We ran Stillinger-Weber (force field) on Hg<sub>3</sub>ZnS<sub>3</sub>Se in Pm and found that its Hill-averaged shear modulus G<sub>H</sub> is 24.53 GPa, its Hill Young's modulus E<sub>H</sub> is 65.68 GPa, its frequency of the highest optical mode at Γ in the computed cell is 414.8 1/cm, its ν<sub>H</sub> is 0.339, its longitudinal acoustic velocity (polycrystalline average) is 3.751 km s⁻¹ and its transverse elastic wave velocity in the polycrystal is 1.853 km s⁻¹.

When Zn<sub>2</sub>HfO<sub>4</sub> in C2/m (+0.5% biaxial strain in the (010) plane) is calculated with PBEsol (remark: without LO-TO splitting), the highest Γ-point phonon frequency is 717 1/cm.

We ran GW (G0W0 from HSE06) on B2NP in R3m and found that its computed electronic band gap is 1.39 eV.

We ran r²SCAN+D3(BJ) on titanium disulfide in P6<sub>3</sub>mc (+1.6% biaxial strain in the (0001) plane) and found that its V/N is 19.9 Å^3/atom. As measured, unstrained TiS2 (C2/m) has a volume of 39.12 Å³/atom (diffraction).

We ran r2SCAN on SiTeS in I2<sub>1</sub>2<sub>1</sub>2<sub>1</sub> and found that its harmonic average of the effective mass of holes over crystal directions is 0.736 m₀, its Hill-averaged shear modulus G<sub>H</sub> is 16.73 GPa, its Hill Young's modulus E<sub>H</sub> is 40.46 GPa, its frequency of the highest optical mode at Γ in the computed cell is 503.1 1/cm, its mixing energy relative to SiS<sub>2</sub> and SiTe<sub>2</sub> in the I-42d structure is 39.32 meV atom⁻¹ and its ν<sub>H</sub> is 0.209.

When monoclinic Ga2S3 in Cc (-1% uniaxial strain along [010]) is calculated with HSE06 (remark: without LO-TO splitting), the highest Γ-point phonon frequency is 410 1/cm. In the lab, unstrained Ga2S3 (Cc) shows a highest zone-centre phonon of 407 cm⁻¹ (powder, Raman scattering).

When SnGeSi in P-3m1 (+3.6% shear strain between [11-20] and [1-100]) is calculated with PBEsol, the lowest Γ-point phonon frequency excluding acoustic modes (imaginary reported as negative) is 38.69 1/cm.

When Sc<sub>3</sub>Se<sub>2</sub>S in Immm (+2% uniaxial strain along [001]) is calculated with LDA, the density of states N(E) averaged over approximately E<sub>F</sub> ± 0.2 eV is 0.512 states/eV per atom, the strain-induced change in total energy is 2.364 meV atom⁻¹ and the uniaxial stress (+ tensile, − compressive) is 2.069 GPa.

We ran HSE06 on Ba<sub>2</sub>CrSbO<sub>6</sub> in C2/m (on the lattice of Sr2CrSbO6) and found that its computed electronic band gap is 2.95 eV.

When SrLaInSn in F-43m is calculated with BEEF-vdW, the formation energy per atom is -0.53 eV atom⁻¹.

We ran r2SCAN on Sr<sub>2</sub>SeH<sub>2</sub> in I4/mmm and found that its computed minimum direct energy gap is 2.767 eV.

We ran LDA on RuZn<sub>3</sub> in Pmmm and found that its density of states N(E) averaged over approximately E<sub>F</sub> ± 0.2 eV is 0.697 states/eV per atom and its mean Fermi speed is 4.105 10⁵ m/s.

When Co<sub>4</sub>Ga<sub>3</sub>Ge in P4/mmm (+1% uniaxial strain along [110]) is calculated with PBEsol, the density of states N(E) averaged over approximately E<sub>F</sub> ± 0.2 eV is 0.552 states/eV per atom, the spin polarisation near the Fermi level is 36.82 %, the maximum atom-resolved spin moment is 0.576 μB, the strain-induced change in total energy is 0.580 meV atom⁻¹ and the uniaxial stress (+ tensile, − compressive) is 1.852 GPa.

When MgZn<sub>2</sub>O<sub>3</sub> in I4/mmm is calculated with DD-RSH-CAM, the computed minimum direct energy gap is 5.535 eV. When MgZn2O3 (alloy, P63mc) is measured, the band gap is 3.99 eV (film, optical transmission).

When Au<sub>2</sub>AgSn<sub>3</sub>In<sub>2</sub> in P-4m2 is calculated with r2SCAN (remark: without LO-TO splitting), the highest Γ-point phonon frequency is 117 1/cm.

We ran LDA on BaSrNb<sub>2</sub>O<sub>6</sub> in Fm-3m and found that its density of states N(E) averaged over approximately E<sub>F</sub> ± 0.4 eV is 0.239 states/eV per atom, its Hill-averaged shear modulus G<sub>H</sub> is 94.35 GPa, its Hill Young's modulus E<sub>H</sub> is 244.7 GPa, its ν<sub>H</sub> is 0.297, its longitudinal acoustic velocity (polycrystalline average) is 7.167 km s⁻¹ and its transverse elastic wave velocity in the polycrystal is 3.853 km s⁻¹.